Computed values

Calculations on Li3PaS4 in P2/c with r2SCAN+rVV10 yield an effective mass of electrons of 16.44 mₑ. Calculations on calcite-type ferric borate with r2SCAN+U yield a bulk modulus K of 196 GPa. Measurements on it find a bulk modulus of 200.1 GPa (rhombohedral calcite-type, low-pressure high-spin, single crystal, 298 K, single-crystal XRD). With r²SCAN, we obtain for Mg3Tl4F10 in #139 a net spin moment of 0.00 Bohr magnetons per atom. Calculations on ZnCu2SiTe2Se2 in #42 with HSE06 yield a computed VBM–CBM gap of 0.92 eV. With r²SCAN, we obtain for ZrGd2O5 in #63 a bulk modulus K of 145 GPa. Calculations on SnPtMg2 in #194 with r²SCAN yield a shear elastic modulus of 41 GPa and a tensile modulus of 108 GPa. With r²SCAN, we obtain for CsBeP in P4/nmm an E_form of the lowest-energy stoichiometric antisite pair of 2.14 eV. With r²SCAN, we obtain for O in an interstitial position (O_i) in Rh5W in #65 a single-atom oxygen binding energy in the host of -0.65 eV, an effective volume of one added oxygen atom of 10.3 Å^3 and a net spin moment change of the simulation cell after inserting one oxygen atom of 0.00 Bohr magnetons. Calculations on digadolinium carbide (Gd2C) in #166 with r2SCAN+rVV10 yield a theoretical density of 7.81 g cm⁻³, an energy above the lowest-energy combination of other phases of -106 meV/atom, a crystal binding energy relative to isolated atoms of 5.78 eV per atom and a total DOS at the Fermi energy of 0.37 per eV per atom. Calculations on Pd6FeTa in #123 with r²SCAN yield a net spin moment of 0.50 Bohr magnetons per atom. With r²SCAN, we obtain for the (105) surface of LaMnCuP2 in I-4m2 a surface energy γ of 0.93 J/m^2. Calculations on NdPtSi in I41md with r²SCAN yield a bulk modulus K of 123 GPa. Calculations on the (101) surface of Fe7Co4Ga in P-1 with r²SCAN yield a surface energy γ of 2.42 J/m^2. Calculations on a neutral N vacancy in YTi4N6 in C2/m (N-rich) with r²SCAN yield an energy of formation of 1.93 eV. With r²SCAN, we obtain for an Au4Ca3(11-20) slab in #148 an electron work function of 3.40 eV. With HSE06, we obtain for ordered Mg0.2Cd0.8Se in #82 a computed VBM–CBM gap of 1.89 eV.